CdScInO$_4$ in R3m, no. 160 | DFT (r2SCAN) | mean atomic volume: 13.7 Å³ per atom
Hf2TiSnS8 in Cm | PET-OMat-S+D3(BJ) (machine-learned potential) | mean atomic volume: 21.1 Å³ per atom
Sc2AlInO6 in R3 | DFT-PBEsol | mean atomic volume: 11.0 Å³ per atom
Tl$_3$VSe$_2$S$_2$ in Fmm2, no. 42 | DFT-PBEsol | mean atomic volume: 26.8 Å³ per atom
L12 Ni3Pd in Pm-3m | DFT-PBEsol | mean atomic volume: 11.5 Å³ per atom
Cd4Te3Se in P-43m | bond-order (force field) | mean atomic volume: 32.3 Å³ per atom
TiPtSi$_2$ in Pmc2$_1$, no. 26 | DFT-PBE | mean atomic volume: 15.0 Å³ per atom
SiGe$_7$ in P$\bar{4}$3m, no. 215 | DFT (LDA) | mean atomic volume: 22.3 Å³ per atom
WSiC$_2$ in R3m, no. 160 | PET-MAD-S 1.6 (machine-learned potential) | mean atomic volume: 11.4 Å³ per atom
NbCrN in P4/nmm, no. 129 | CHGNet 0.3.0 (machine-learned potential) | mean atomic volume: 11.4 Å³ per atom; vs measured: volume = 11.36 Å³/atom (diffraction)
Ga$_6$BiPO$_{14}$ in R3m, no. 160 | GFN1-xTB (tight binding) | mean atomic volume: 12.5 Å³ per atom
GeSi3 in Cmcm | DFT-PBEsol | mean atomic volume: 20.6 Å³ per atom